r²SCAN+D3(BJ) gives scandium thiophosphate [P-1] ((001) in-plane biaxial strain of -1.5%) a conduction-band effective mass of 1.00 mₑ. PET-OMAD-S (machine-learned potential) predicts that LaSc4Ga5 [P4/mmm] (remark: without LO-TO splitting) has a highest Γ-point phonon frequency of 231 cm^-1. LDA predicts that Hg3Zn3Se5Te [P3m1] has a V/N of 25.5 Å3/atom. HSE06@PBE predicts that NaInSe2 [R-3m] (on the lattice of NaInS2) has a calculated smallest direct gap of 2.178 eV. PBEsol gives AgLiIn2Te4 [I-4] a formation energy of -0.40 eV atom⁻¹. r²SCAN gives Ge3Sn2SeTe4 [Cm] a conduction-band effective mass of 0.18 mₑ. r²SCAN gives YAu4Mg2 [I4/mmm] a reflectance R at λ = 589 nm of 56.27 %, an index of refraction at 589 nm of 2.894, an extinction coefficient at 589 nm of 3.362, an index of refraction at 193 nm of 1.125 and an extinction coefficient at 193 nm of 1.730. TASK predicts that Mg3CdS4 [P-43m] has an optical absorption threshold at 10 per micron of 5.240 eV, a reflectance R at λ = 589 nm of 10.16 %, an index of refraction at 589 nm of 1.936, an extinction coefficient at 589 nm of 0.000, an index of refraction at 193 nm of 2.363 and an extinction coefficient at 193 nm of 0.714. In experiments on C3H6Cl6Si3 (P-1), the volume is 17.37 Å³/atom (293 K, diffraction). r²SCAN+D3(BJ) gives C3H6Cl6Si3 [P-1] a V/N of 16.8 Å3/atom. TASK predicts that CdAsI [P21/m] ((001) in-plane biaxial strain of -1.5%) has a calculated bandgap of 0.00 eV. r²SCAN predicts that Ta2Mo4C3 [C2/m] (C2/m order with 50% unlike pairs) has a lattice parameter a of 10.86 angstrom, a unit-cell parameter b of 3.080 angstrom, a length of lattice vector c of 7.131 angstrom, a mass density of 11.13 g/cm3, a mean nearest-neighbour distance of 2.125 angstrom and an angle between the a and c axes of the conventional cell of 102.0 °. HSE06 gives NbPdNO [P4/nmm] a density of electronic states g(E) within roughly 0.2 eV on either side of the Fermi level of 0.305 states/eV per atom. PBEsol+DMFT predicts that C12H24MnN6O2S4 [P21/c] (pressure: 4 GPa) has a max. long-lived d moment (PM state) of 4.724 μB and an instantaneous d-shell moment (maximum over sites) of 4.753 μB. HSE06 gives YCo2Ge2 [I4/mmm] a formation energy of -0.47 eV atom⁻¹. AM05 predicts that anti-rutile dititanium nitride (uniaxially strained by -4.5% along [001]) has a calculated bandgap of 0.00 eV. MACE-MPA-0 (machine-learned potential) predicts that VAg6In [P4/mmm] (remark: not the ground state) has a formation energy of 0.16 eV atom⁻¹.